{"compound": "W₂Ru₄IrPt", "space_group": "C2", "system": "Amm2 order", "method": "hybrid DFT (HSE06)", "theoretical VBM–CBM gap [eV]": 0.00}
{"compound": "SrLaAgSe₃", "space_group": "C2/m", "system": "-0.75% biaxial strain in the (010) plane", "method": "PBEsol+D3(BJ)", "theoretical VBM–CBM gap [eV]": 0.93}
{"compound": "R-Nb2O5", "space_group": "C2/m", "method": "DFT (LDA)", "theoretical VBM–CBM gap [eV]": 1.89, "measured": "Nb2O5 (phase not stated): band gap = 3.49 eV"}
{"compound": "Ti₂Re₂S₇Se", "space_group": "P3m1", "system": "at 2 GPa", "method": "DFT (LDA)", "theoretical VBM–CBM gap [eV]": 0.00}
{"compound": "Heusler MnPd₂In", "system": "+3% biaxial strain in the (001) plane", "method": "hybrid DFT (HSE06)", "theoretical VBM–CBM gap [eV]": 0.00}
{"compound": "Pd₄NiCuSn₂", "space_group": "Pmmm", "system": "+1.5% shear strain between [010] and [001]", "method": "hybrid DFT (HSE06)", "theoretical VBM–CBM gap [eV]": 0.00}
{"compound": "Mo₁₀B₄AsP", "space_group": "I422", "system": "-1% uniaxial strain along [100]", "method": "hybrid DFT (HSE06)", "theoretical VBM–CBM gap [eV]": 0.00}
{"compound": "HfTe", "space_group": "P6̄m2", "method": "DFT-PBEsol", "theoretical VBM–CBM gap [eV]": 0.00}
{"compound": "aluminum (Al)", "space_group": "R3̄m", "system": "at 5 GPa", "method": "AM05", "theoretical VBM–CBM gap [eV]": 0.00, "measured": "Al (Fm-3m) at ambient pressure: band gap = 0 eV (a metal, no gap)"}
{"compound": "GaAl₃N₂P₂", "space_group": "P3m1", "method": "vdW-DF-cx", "theoretical VBM–CBM gap [eV]": 0.00}
{"compound": "SrCu₂O₃", "space_group": "Pmmn", "method": "hybrid DFT (HSE06)", "theoretical VBM–CBM gap [eV]": 0.00}
{"compound": "sodium chloride (NaCl)", "space_group": "R3m", "system": "+3% biaxial strain in the (11-20) plane, other dimensions held", "method": "hybrid DFT (HSE06)", "theoretical VBM–CBM gap [eV]": 6.11, "measured": "unstrained NaCl (Fm-3m): band gap = 8.97 eV"}
{"compound": "Cs₂GeBr₃Cl₂I", "space_group": "Cm", "method": "DD-r²SCANH", "theoretical VBM–CBM gap [eV]": 2.30}
{"compound": "r-boron nitride", "space_group": "R3m", "system": "+3% shear strain between [1-100] and [11-20]", "method": "DD-RSH-CAM", "theoretical VBM–CBM gap [eV]": 6.51, "measured": "unstrained BN (3-layer polytype, R3m): optical gap = 5.95 eV (8 K, micro-photoluminescence)"}
{"compound": "ZrMoSi₄C₆", "space_group": "Pmm2", "method": "hybrid DFT (HSE06)", "theoretical VBM–CBM gap [eV]": 0.00}
{"compound": "vanadium diselenide (VSe₂)", "space_group": "P6₃mc", "system": "on the lattice of TaSe2", "method": "HSE06+D3(BJ)", "theoretical VBM–CBM gap [eV]": 0.00}